DFT results

iron tin fluoride (Fe7Sn7F34) (C2/m, No. 12) (on the lattice of Fe7Pb7F34) was studied in DFT-HSE06, where its net magnetic moment equals 0.71 μB per atom.
D1a MoNi4 (+0.75% uniaxial strain along [110]) was studied in PET-OMat-S (machine-learned potential), where its volume equals 11.6 Å³ per atom. Experiment gives unstrained MoNi4 (I4/m) a volume of 11.66 Å³/atom (diffraction).
Within DFT-r2SCAN, Hf3Ti3CoSeS (P-6, No. 174) is found to have a density of 9.598 g/cm³, a mean distance to the nearest neighbour of 2.569 Å, a lattice constant a of 7.032 Å, a lattice constant c of 3.430 Å and a mean distance from the Hf site to its 11 nearest neighbours of 2.906 Å.
Within DFT-PBEsol, the Fe-Co-Pt-Ni compound Fe5Co5PtNi (Imm2, No. 44) (+1% biaxial strain in the (001) plane, other dimensions held) (remark: doubtful) is found to have an energy relative to the unstrained cell of 2.843 meV/atom.
the Ba-Zn-Bi compound BaZn2Bi2 (P-3m1, No. 164) was studied in PET-OMAD-S (machine-learned potential) (remark: without LO-TO splitting), where its highest zone-center phonon frequency equals 140 cm⁻¹.
Al4SnSiTe2 (I-4, No. 82) was studied in mBJ (remark: doubtful), where its hole mass (harmonic mean over directions) equals 0.289 m_e.
cesium lutetium zinc fluoride (CsLuZnF6) (P312, No. 149) (on the lattice of CsScZnF6) was studied in DFT-PBEsol, where its mean distance to the nearest neighbour equals 2.135 Å and its mean distance from the Lu site to its 6 nearest neighbours equals 2.123 Å.
ZrNbSi2Bi2 (P4mm, No. 99) (+2.4% uniaxial strain along [001]) was studied in mBEEF, where its volume equals 20.2 Å³ per atom.
Within MACE-MPA-0 (machine-learned potential), Ca2CoPO6 (Fm-3m, No. 225) (remark: without LO-TO splitting) is found to have a highest zone-center phonon frequency of 759 cm⁻¹.
Within DFT-r2SCAN, Ag2Ni2TeO6 (C2/m, No. 12) is found to have a net magnetic moment of 0.36 μB per atom.
Within DFT-r2SCAN, Zr6IrSb2 (P-62m) (+2.4% biaxial strain in the (0001) plane, other dimensions held) is found to have a mean distance to the nearest neighbour of 2.905 Å, a shortest distance from Ir to its first shell of neighbours of 2.710 Å and a longest distance from Ir to its first shell of neighbours of 2.710 Å.
hafnium platinum nickel silicide (Hf2PtNiSi4) (Pm, No. 6) (-0.75% biaxial strain in the (001) plane) was studied in DFT-r2SCAN, where its volume equals 14.6 Å³ per atom.
CH4N2Se (P21/c, No. 14) was studied in HSE06+D3, where its theoretical band gap equals 4.90 eV.
Within HSE06+D3, CO14 (R-3m, No. 166) is found to have a median energy of the optical transitions of 13.06 eV.
Er2CCl2 (P-3m1) was studied in MACE-MPA-0+D3(BJ) (machine-learned potential), where its lowest optical phonon at the zone centre (negative if imaginary) equals 92.11 cm⁻¹.
Within AM05, LaNiGeN (P4/nmm, No. 129) is found to have a density of states within about 0.2 eV of the Fermi level of 0.506 states/eV per atom.